Formula; Symmetry; Case; Method; Remark; Result; experiment
monoclinic PbZn3TeS3; Pm; -; MACE-MPA-0 (machine-learned potential); -; Debye temperature from elastic constants 187.4 K; -
monoclinic Ta2Nb2W4BC3; Cm; -; HSE06 hybrid DFT; -; heat of formation -0.4 eV atom⁻¹; -
trigonal Ni2Al2Ge; P-3m1; -; GGA-PBEsol; -; K_0 149 GPa; -
tetragonal ordered HgSn0.5Si0.5As2; I-4; under biaxial strain of +1% in the (001) plane; r2SCAN meta-GGA; -; softest optical mode frequency at q = 0 (negative if unstable) 24.26 1/cm; -
orthorhombic Sc2Ru3In; Cmmm; -; OFR2; -; mean atomic volume 16 A^3/atom; -
monoclinic Na2YBiTe2Se2; P2/m; -; GGA-PBEsol; -; "longitudinal wave velocity of the polycrystalline aggregate 3.344 km/s; transverse wave speed c_T in a polycrystalline solid 1.930 km/s; Debye temperature from elastic constants 208.1 K"; -
monoclinic Ag2Al; C2/c; constrained to the Ag2In lattice; HSE06 hybrid DFT; -; electronic DOS in a window of about ±0.2 eV centered on the Fermi energy 0.287 states/eV per atom; -
triclinic Ra3Sr3S2O4; P-1; -; PET-MAD-S 1.6+D3(BJ) (machine-learned potential); -; Debye temperature from elastic constants 215.7 K; -
tetragonal Ti2WIn; P4/mmm; +3% [110] uniaxial strain; GGA-PBEsol; -; calculated VBM–CBM gap 0.0 eV; -
Bi2STeCl2; P3m1; -; r2SCAN+D3(BJ)-ATM; -; mean atomic volume 31 A^3/atom; -
hexagonal Ba2Rh; P63mc; -; HSE06 hybrid DFT; -; "stiffness matrix element C33 11.37 GPa; stiffness matrix element C44 2.55 GPa; Poisson's ratio (Hill) 0.301; longitudinal wave velocity of the polycrystalline aggregate 1.969 km/s; transverse wave speed c_T in a polycrystalline solid 1.051 km/s; Debye temperature from elastic constants 99.09 K"; -
CdZn3O4; R3m; -; GGA-PBEsol; -; "stiffness matrix element C44 21.91 GPa; Poisson's ratio (Hill) 0.392; longitudinal wave velocity of the polycrystalline aggregate 5.297 km/s; transverse wave speed c_T in a polycrystalline solid 2.230 km/s; Debye temperature from elastic constants 321.6 K"; -
tetragonal TiNiSi; P4/nmm; -; MACE-MPA-0 (machine-learned potential); -; softest optical mode frequency at q = 0 (negative if unstable) 156.0 1/cm; -
Ba2AuAs; Fm-3m; -; HSE06 hybrid DFT; -; calculated smallest valence-to-conduction band gap at the same k-point 1.246 eV; -
rhombohedral Nb2TaVC4; R-3m; -; DFT-LDA; -; electronic DOS in a window of about ±0.2 eV centered on the Fermi energy 0.425 states/eV per atom; -
tetragonal ordered In0.5Al0.5P; P-4m2; under biaxial strain of -1.5% in the (100) plane; DFT-LDA; -; "strain energy E_s 4.910 meV/atom; mean in-plane stress σ_∥ (positive = tensile) -2.366 GPa"; -
TiPtAl; P63/mmc; +2.4% uniaxial strain along [11-20], other dimensions held; GGA-PBEsol; without LO-TO splitting; maximum zone-center phonon frequency (no LO-TO splitting) 330 1/cm; -
cubic LuNi4Sn; F-43m; -; r2SCAN+rVV10; -; mean atomic volume 14 A^3/atom; volume = 14.18 Å³/atom (diffraction)
monoclinic Ca2O5I; C2; -; SevenNet-0 (machine-learned potential); -; mean atomic volume 16 A^3/atom; -
Mg4CuGa; I422; +3% biaxial strain in the (100) plane; r2SCAN meta-GGA; -; "electronic DOS in a window of about ±0.2 eV centered on the Fermi energy 0.327 states/eV per atom; strain energy E_s 5.531 meV/atom; mean in-plane stress σ_∥ (positive = tensile) 1.695 GPa"; -
monoclinic CsKPdO2; C2/m; -; M08-HX; -; calculated smallest valence-to-conduction band gap at the same k-point 6.141 eV; -
hexagonal Sr2FeAuP2; P-6m2; -; WC; not the ground state; magnetic moment 0.4 μB per atom; -
rhombohedral SrPbO3; R-3; -; GGA-PBEsol; -; "stiffness matrix element C33 127.7 GPa; stiffness matrix element C44 37.90 GPa; Poisson's ratio (Hill) 0.339; longitudinal wave velocity of the polycrystalline aggregate 4.575 km/s; transverse wave speed c_T in a polycrystalline solid 2.256 km/s; Debye temperature from elastic constants 300.6 K"; -
cubic ZrRuNiZn; F-43m; -; GGA-PBEsol; -; "electronic DOS in a window of about ±0.2 eV centered on the Fermi energy 0.314 states/eV per atom; Fermi velocity averaged over the Fermi surface 3.654 10⁵ m/s; G_Hill 55.74 GPa; aggregate Young's modulus Y (VRH) 151.6 GPa; stiffness matrix element C11 225.2 GPa; stiffness matrix element C12 158.0 GPa"; -